r²SCAN+rVV10 gives EuAl2Si2 (P-3m1, no. 164) (with the lattice vectors of CaAl2Si2) a calculated band gap of 0.00 eV.
HSE06@PBE gives Hf4SSe7 (P3m1) (-1% biaxial strain in the (0001) plane) a calculated band gap of 1.01 eV.
LDA predicts that HgZnTe2 (R3m, no. 160) (ε_biax = +2% in the (0001) plane) has a calculated band gap of 0.00 eV.
r2SCAN gives NaCl-type LiBr a calculated band gap of 5.87 eV. Experiment gives it a band gap of 7.9 eV.
PBEsol predicts that CaTiO3 (Pm-3m, no. 221) (with the lattice vectors of SrTiO3) has a calculated band gap of 1.79 eV. In experiments on unstrained CaTiO3 (orthorhombic perovskite, Pnma), the band gap is 3.5 eV.
PBE0 gives Cs3YBr6 (Fm-3m, no. 225) (at 6 gigapascals) a calculated band gap of 6.26 eV.
WC predicts that B2 RuAl (Pm-3m, no. 221) (ε_biax = -2.4% in the (001) plane) has a calculated band gap of 0.00 eV. Experimentally, unstrained RuAl (Pm-3m) has a band gap of 0 eV (metallic, no gap).
PBEsol predicts that LiPbBr3 (Pm-3m, no. 221) has a calculated band gap of 1.34 eV.
vdW-DF-cx gives HfZr2TiSe8 (P2/m, no. 10) (ε_biax = -1% in the (100) plane) a calculated band gap of 0.00 eV.
PBE predicts that TaSbO5 (Cmcm) has a calculated band gap of 0.82 eV.
TASK gives CsMgF3 (Pm-3m) a calculated band gap of 10.46 eV.
rVV10 predicts that 2H β-GaSe has a calculated band gap of 0.69 eV. Measurements on it find a band gap of 2.04 eV (hexagonal).
r2SCAN predicts that cubic CsSnCl3 (Pm-3m) has a calculated band gap of 0.85 eV. Experimentally, it has an optical gap of 2.83 eV (at room temperature, by diffuse reflectance, on a powder).
rev-vdW-DF2 gives Sn3GeTe8 (P2/m, no. 10) a calculated band gap of 0.00 eV.
r2SCAN predicts that CdI2-type HfS2 has a calculated band gap of 0.95 eV. Experiment gives HfS2 (P-3m1) a band gap of 1.96 eV.
PBEsol gives CoNiGe4 (R-3m) a calculated band gap of 0.00 eV.
PBEsol predicts that OsSe2 (Pa-3) has a calculated band gap of 0.00 eV.
r²SCAN+D3(BJ) predicts that AlB3P4 (Pmm2) has a calculated band gap of 0.17 eV.
PBEsol predicts that Sr3GeS (P3m1, no. 156) has a calculated band gap of 0.22 eV.
PBE0@PBE predicts that WS2 (P63/mmc, no. 194) has a calculated band gap of 1.99 eV. Experiment gives it a band gap of 1.4 eV (bulk, indirect).
r²SCAN+D3(BJ) gives MgCd2ZnS4 (P3m1, no. 156) (ε_biax = +1% in the (0001) plane) a calculated band gap of 2.13 eV.
B3LYP predicts that CdTe (uniaxial strain ∥ [111]: +1%) has a calculated band gap of 1.86 eV. In the lab, unstrained CdTe (cubic, F-43m) shows a band gap of 1.45 eV.
HSE06@PBE gives Janus SnSSe (P3m1) (+2.4% biaxial strain in the (0001) plane) a calculated band gap of 1.20 eV. When SnSSe (alloy, P-3m1) is measured, the band gap is 1.59 eV (nanostructure, diffuse reflectance).
HSE06@PBE gives AlB5N3P3 (C2, no. 5) a calculated band gap of 1.88 eV.